1. europium hydride chloride [P4/nmm], [110] axis strained uniaxially by +0.5%: PBEsol lattice parameter a 3.922 Å, lattice parameter c 6.775 Å, density ρ 6.003 g/cm³, average nearest-neighbor distance 2.575 Å, shortest Eu nearest-neighbour distance 2.391 Å, longest center-to-vertex distance in the Eu coordination polyhedron 2.391 Å [measured: unstrained EuHCl (P4/nmm): a = 4.07 Å (powder, Guinier X-ray diffraction)]
2. Cs2AuBi [Cmcm]: HSE06 lattice parameter a 11.95 Å, cell length b 8.109 Å, lattice parameter c 7.496 Å, density ρ 6.145 g/cm³, average nearest-neighbor distance 3.237 Å, shortest Bi nearest-neighbour distance 2.747 Å